DFT results

When Al substituting for Sn in Cd2SnSiO6 in R3 (1 in 4) is calculated with r2SCAN meta-GGA, the net μ_spin per cell is 1 μ_B and the largest atomic spin magnetic moment is 0.093 μ_B.

We ran r2SCAN meta-GGA on BaHBr2 in P2/m, no. 10 and found that its length of lattice vector a is 5.457 Å, its lattice parameter b is 5.498 Å, its lattice parameter c is 7.758 Å, its density is 4.254 g cm⁻³, its average nearest-neighbor distance ⟨dNN⟩ is 2.575 Å and its lattice parameter β (conventional cell) is 90.62 degrees.

We ran r2SCAN+D3(BJ)-ATM on Au4In2SnSb in Pmm2, no. 25 and found that its heat of formation is -0.15 eV atom⁻¹.

When Zr3NiIrPdAl3 in P-6, no. 174 is calculated with PET-OMat-S (machine-learned potential), the G_VRH is 53.19 GPa, the Hill Young's modulus EH is 141.4 GPa, the highest Γ-point phonon frequency of the simulation cell is 325.7 cm-1, the energy of mixing ΔE_mix (reference states: Zr3Ir2PdAl3 and Zr3Ni2PdAl3, both in space group P-62m) is -5.713 meV per atom, the VRH Poisson's ratio is 0.329 and the polycrystalline longitudinal elastic wave velocity vl is 5.225 km/s.

We ran r2SCAN meta-GGA on a (11-20)-oriented surface of RbMoTeO6 in P312, no. 149 (10.7 Å thin film) and found that its average nearest-neighbor distance ⟨dNN⟩ is 1.952 Å, its separation of the film's two opposite outermost atomic planes is 10.39 Å and its shortest nearest-neighbor distance is 1.707 Å.

We ran r2SCAN+SOC on La2Pd3TiSn4 in C222, no. 21 and found that its DOS near EF (about ±0.4 eV) is 0.500 states/eV per atom.

We ran r2SCAN meta-GGA on a (001)-oriented surface of YLF (YLF) (13.3 Å thin film) and found that its electron affinity (EA) is 1.31 eV.

We ran GGA-PBEsol on a neutral Au vacancy (site 2 of 2) in VPt12Au3 in P4/mmm (32-atom cell) (remark: doubtful) and found that its net μ_spin per cell is 0.225 μ_B.

When SrIrZn2 in P6_3/mmc, no. 194 is calculated with DFT-LDA, the DOS near EF (about ±0.4 eV) is 0.509 states/eV per atom.

We ran WC on a (110)-oriented surface of Au8Sn in I4/mmm, no. 139 (12.5 Å thin film) and found that its DOS near EF (about ±0.2 eV) is 0.342 states/eV per atom.

We ran SevenNet-0 (machine-learned potential) on a neutral Sn vacancy (site 2 of 5) in Sn5Ge9 in Cm (42-atom cell, Ge-rich) and found that its ΔEf is 1.12 eV.

When a neutral Zr vacancy in ZrSHCl in R3m (28-atom cell, from the pure elements) is calculated with DFT-LDA (remark: doubtful: it includes the strain energy of another functional's geometry), the ΔEf is 6.19 eV.

We ran HSE06 hybrid DFT on Sb at the S position (next to 3 Bi) in ScBiS3 in P2_1/m, no. 11 (sublattice concentration 1/24) and found that its calculated maximum gap around the Fermi energy is 1.111 eV, its calculated electronic gap between occupied and empty levels is 1.111 eV, its net μ_spin per cell is 1 μ_B and its largest atomic spin magnetic moment is 0.454 μ_B.

We ran optB88-vdW on a neutral vacant Si site (5-fold site) in Ba2Al4Si3Ge in P-4m2, no. 115 (30-atom cell, μi = μi(pure element)) (remark: doubtful: it includes the strain energy of another functional's geometry) and found that its ΔEf is 1.59 eV.

When Sc6SnPbS in P3m1 is calculated with SOGGA, the DOS near EF (about ±0.4 eV) is 1.076 states/eV per atom and the energy of mixing ΔE_mix (reference states: Sc6Sn2S and Sc6Pb2S, both in space group P-3m1) is 0.624 meV per atom.

When neutral antisite Lu on the Sc sublattice in a sheet of LuScS2Br2 (simulation box of 36 atoms) is calculated with BEEF-vdW (remark: doubtful), the ionization potential (IP) is 7.05 eV.

We ran GGA-PBEsol on a (110)-oriented surface of Zr8Sn in I4/mmm, no. 139 (20.4 Å thin film) and found that its calculated electronic band gap is 0.00 eV.

We ran PET-MAD-S 1.6 (machine-learned potential) on ordered Hf0.75Zr0.25Re2 in P3m1, no. 156 and found that its cell volume per atom is 17.1 Å^3/atom.

We ran HSE12 on Se at the B position in Pt3B in P6_322, no. 182 (sublattice concentration 1/6) and found that its DOS near EF (about ±0.4 eV) is 0.295 states/eV per atom.

When AcMoGeO6 in P312, no. 149 is calculated with r2SCAN meta-GGA, the DOS near EF (about ±0.4 eV) is 0.150 states/eV per atom, the DOS spin polarization near EF is 87.77 % and the largest atomic spin magnetic moment is 0.826 μ_B.

We ran GGA-PBEsol on a (100)-oriented surface of Sr2ZnNAs in P2_1/m, no. 11 (6.5 Å thin film) and found that its surface energy γ is 0.61 J m-2.

We ran r2SCAN+SOC on a (100)-oriented surface of Zr2Pt2Ga in C2/c, no. 15 (4.4 Å thin film) (remark: doubtful: it includes the strain energy of another functional's geometry) and found that its surface energy γ is 1.80 J m-2.

When Ta3Mo4 in I4/mmm, no. 139 is calculated with GGA-PBEsol (remark: without LO-TO splitting), the top zone-centre optical mode is 274 cm-1.

When a (110)-oriented surface of Sr2AgGa in P4/mmm, no. 123 (10.8 Å thin film) is calculated with r2SCAN meta-GGA, the calculated electronic band gap is 0.00 eV.

We ran GGA-PBEsol on Co2NiAl3 in P3m1 and found that its B0 is 146 GPa.

Measurements on Ir2Zn2B (Cmcm) find a volume of 12.73 Å³/atom (diffraction). We ran PET-OMat-S (machine-learned potential) on Ir2Zn2B in P4/mbm, no. 127 and found that its cell volume per atom is 13.7 Å^3/atom.

In experiments on CuTa2O6 (phase not stated), the band gap is 2.4 eV. When copper(II) tantalate in Imm2, no. 44 is calculated with HSE06 hybrid DFT (remark: doubtful), the calculated maximum gap around the Fermi energy is 3.182 eV.

When Sr2RuNiSi2 in P-4m2 is calculated with PET-OMat-S (machine-learned potential), the C11 is 106.7 GPa, the C12 is 27.06 GPa, the C13 is -0.46 GPa, the C33 is -8.63 GPa and the C44 is -10.36 GPa.

When Ca3GaO in Pm-3m is calculated with r2SCAN-L, the DOS near EF (about ±0.4 eV) is 0.548 states/eV per atom.

When a neutral vacant Si site (6-fold site) in Ni3Si4 in P-1, no. 2 (supercell size: 35 atoms, chemical potential limit: Ni-rich) is calculated with HSE06 hybrid DFT (remark: doubtful: it includes the strain energy of another functional's geometry), the ΔEf is 1.75 eV.

We ran vdW-DF3-opt2 on HfNb2C2 in C2/m, no. 12 and found that its DOS near EF (about ±0.4 eV) is 0.342 states/eV per atom.

When Ba2CaPt7Al2 in C2/m is calculated with optB88-vdW, the DOS near EF (about ±0.4 eV) is 0.390 states/eV per atom.